Computed values

compound, symmetry, functional, result, experimental value
Al₃CoO₆, "R3, rhombohedral", "PBEsol, quasi-harmonic to first order", average linear thermal expansion coefficient at 300 K (PBEsol) 5.6 ×10⁻⁶ K⁻¹; linear thermal expansivity α averaged from 300 K to 1000 K using the PBEsol functional 7.6 ×10⁻⁶ K⁻¹; thermodynamic Gruneisen parameter γth from PBEsol at T = 300 K 1.26, -
scheelite-type KO₄Ru, -, r2SCAN+rVV10, volume 16.2 Å3/atom, volume 17.03 Å³/atom (diffraction)
Bi₄Cu₃La₃, "I-43d, cubic", DFT (r2SCAN), crystal density 9.35 g/cm^3; E_hull (compound itself excluded from the hull) 22 meV/atom; energy of cohesion 4.03 eV/atom, -
LiScZr2O6, Pmn21, hybrid DFT (HSE06), calculated band gap 5.70 eV, -
B₂MnNiO₆, "R-3, rhombohedral", r2SCAN+U, crystal density 4.49 g/cm^3; E_hull (compound itself excluded from the hull) -2 meV/atom, -
Tl4PbO3, P3m1, hybrid DFT (HSE06), magnetic moment per atom 0.00 Bohr magnetons per atom, -
Au₅BrCl₄, "C2/m, monoclinic", r2SCAN+D4, magnetic moment per atom 0.00 Bohr magnetons per atom, -
Cs2CuTaS4, Fddd, r2SCAN+rVV10, E_form -1.31 eV/atom, -
AlFe₂O₆V, "P1, triclinic", r2SCAN+U, crystal density 4.82 g/cm^3; E_hull (compound itself excluded from the hull) 43 meV/atom, -
Co₄GeMn₂Si, "P4/mmm, tetragonal", DFT (PBE), volume 11.5 Å3/atom, -
LiMgNi4B3, C222, DFT (r2SCAN), volume 9.8 Å3/atom, -
B₅Li₃O₉, "P2₁2₁2₁, orthorhombic", DFT (r2SCAN), E_form -2.52 eV/atom, -